Compound & Symmetry & System & Method & Remark & Result & measured \\
\hline
wurtzite InN & P63mc & (10-10) surface, 9.2 Å film & HSEsol & - & calculated smallest direct gap 0.974 eV & bulk InN (P63mc): band gap = 0.7 eV (photoluminescence) \\
Sn2SiGe5 & P-42m & - & DFT-PBE & - & electronic DOS in a window of about ±0.4 eV centered on the Fermi energy 0.071 states/eV per atom; enthalpy of mixing ΔH$_{mix}$ from the P-43m end members Si$_{3}$Ge$_{5}$ and Sn$_{3}$Ge$_{5}$ 25.24 meV per atom & - \\
NiO$_{3}$P & C2/m, #12 & 2D slab, 2 ML & PBE+U & not the ground state & largest on-site spin moment 1.719 μ_B & - \\
ordered Mg$_{0.5}$Hg$_{0.5}$In$_{2}$S$_{4}$ & F-43m, #216 & - & DFT-PBEsol & - & bulk elastic modulus 71 GPa & - \\
Sb4S3Te3 & - & sheet & PBE+D3(BJ) & - & ionization potential 5.3 eV & - \\
NiPtZn$_{2}$ & - & film, in (110) orientation,, ~9 Å slab cut parallel to the {101} planes of the tetragonal parent structure & DFT (r2SCAN) & - & calculated VBM–CBM gap 0.0 eV & - \\
Al$_{6}$As$_{5}$P & P31m, #157 & (10-10) surface plane, 6.0 Å thick layer & hybrid DFT (HSE06) & - & calculated VBM–CBM gap 1.7 eV & - \\
rock-salt lithium chloride & Fm-3m, #225 & - & HSE06@PBE & - & calculated smallest direct gap 7.686 eV & band gap = 9.5 eV (rock-salt, approximate) \\
Zn2GaAl3O8 & P1 & neutral Al-on-Zn antisite (site 2 of 2), 28-atom cell & DFT-PBEsol & - & calculated largest gap near E$_{F}$ 2.565 eV; calculated energy gap between occupied and unoccupied states 0.000 eV & - \\
HfZrSeS5 & Pm & sheet, 2 layers & HSE06@PBE & - & calculated smallest direct gap 1.838 eV & - \\
ordered Sn$_{0.5}$Si$_{1.5}$GeC & Cm, #8 & - & DFT-PBEsol & - & volume 16 Å³/atom & - \\
Ga$_{2}$In$_{2}$K & I4/mmm, #139 & neutral K on the In site (K$_{\mathrm{In}}$), 25-atom supercell, elemental reference states & DFT-PBE & doubtful: it includes the strain energy of another functional's geometry & formation energy 1.2 eV & - \\
Ge5S2Te3 & Cm & (010) surface, 6.0 Å film & DFT-PBE & - & electron affinity χ 4.1 eV & - \\
ordered In$_{0.5}$Al$_{0.25}$Ga$_{0.25}$P & Cm, #8 & (010) surface plane, 8.1 Å thick layer & PBE0@PBE & - & calculated smallest direct gap 3.071 eV & - \\
ordered AgBr$_{0.5}$I$_{0.5}$ & R3m, #160 & (11-20) surface plane, 8.9 Å thick layer & RPBE+D3 & - & electron affinity χ 3.9 eV & - \\
rock-salt BaSe & Fm-3m & - & MACE-MPA-0+D3(BJ) (machine-learned potential) & - & maximum phonon frequency at Γ (simulation cell) 118.9 cm⁻¹ & - \\
Ga4Se3S & P3m1 & neutral Li interstitial, 32-atom cell, from the pure elements & MACE-MPA-0+D3(BJ) (machine-learned potential) & - & formation energy -1.4 eV & - \\
Co$_{3}$Ge$_{2}$S$_{2}$ & R-3m, #166 & - & DFT-PBE & - & net magnetic moment μ 0.1 μB per atom & - \\
alpha-ZrNI & Pmmn & sheet, 1 layer & PBE0@PBE & - & calculated VBM–CBM gap 3.3 eV & - \\
ferroelectric sodium nitrite & - & - & SCAN & - & calculated largest gap near E$_{F}$ 3.095 eV; calculated energy gap between occupied and unoccupied states 2.797 eV & optical gap = 3.14 eV (293 K) \\
ordered Si$_{1.5}$Ge$_{0.5}$C & Pmm2, #25 & neutral Si vacancy (V$_{\mathrm{Si}}$) (site 1 of 4), 24-atom host supercell & DFT-PBEsol & - & electronic DOS in a window of about ±0.4 eV centered on the Fermi energy 0.140 states/eV per atom & - \\
W3Mo2 & Fmmm & Nb substituting for W (next to 2 Mo and 6 W), 16.7% Nb & DFT (r2SCAN) & - & electronic DOS in a window of about ±0.4 eV centered on the Fermi energy 0.480 states/eV per atom & - \\
ScAl3C3 & P63/mmc & neutral Al interstitial, 42-atom cell & DFT-PBEsol & doubtful & M$_{tot}$ per cell 0.105 μ_B; largest on-site spin moment 0.016 μ_B & - \\
HfN$_{3}$NbTi & I4mm, #107 & (110) surface plane, 6.6 Å thick layer & RPBE & doubtful: it includes the strain energy of another functional's geometry & specific surface energy 1.1 J/m² & - \\